First-principles data

| formula | space group | case | theory | remark | result | experiment |
|---|---|---|---|---|---|---|
| trigonal In2AlSb2As | P3m1 | - | PET-MAD-S 1.6 (machine-learned potential) | - | cell volume per atom 30.8 Å³ per atom | - |
| orthorhombic AgCd2CCl | Imma | ordered variant in Ima2 | r2SCAN meta-GGA | - | CBM effective mass 0.25 m₀ | - |
| wurtzite H4NF | - | strained +2.25% in shear between [1-100] and [0001] | DFT (PBEsol) | - | E_strained − E_unstrained 0.087 meV/atom; shearing stress 0.110 GPa | - |
| tetragonal HfZr3O8 | P-4m2 | uniaxial strain ε = -1% along [001] | DFT (PBE) | - | E_strained − E_unstrained 0.999 meV/atom; uniaxial stress (+ tensile, − compressive) -2.616 GPa | - |
| trigonal Se | P3121 | - | PBE+D3(BJ) | - | cell volume per atom 24.4 Å³ per atom | volume = 27.10 Å³/atom (diffraction) |
| orthorhombic PdAuSn8 | C222 | uniaxial strain ε = +1.6% along [010] | DFT (PBEsol) | - | cell volume per atom 24.3 Å³ per atom | - |
| tetragonal Na2Ag2SeTe | P4mm | - | DFT (PBEsol) | doubtful: the gap is so narrow that the bands may be crossed or inverted | calculated Eg 0.07 eV | - |
| hexagonal ZnTe | P63mc | +0.5% (0001) biaxial strain | PBE+D3(BJ) | - | calculated direct band gap 1.309 eV | ZnTe (P63mc): band gap = 2.3 eV (nanostructure, micro-photoluminescence of single nanowires at room temperature) |
| rock-salt AgCl | Fm-3m | -3% biaxial strain in the (110) plane | GW (G0W0@PBE) | - | calculated Eg 1.96 eV | unstrained AgCl (rock-salt, Fm-3m): band gap = 3.2 eV (300 K, indirect) |
| CuPt-type InGaP2 | - | - | DFT (PBEsol) | - | calculated direct band gap 0.658 eV | band gap = 1.85 eV (CuPt-ordered, 298 K, ordered alloy, smallest gap observed) |
| ZB InP | - | - | optB88-vdW | - | formation enthalpy -0.22 eV per atom | formation enthalpy = -88.7 kJ/mol, or -0.46 eV/atom (298 K) |
| trigonal CaMg2Sb2 | P-3m1 | - | SevenNet-l3i5 (machine-learned potential) | without LO-TO splitting | maximum zone-center phonon frequency (no LO-TO splitting) 211 cm^-1 | - |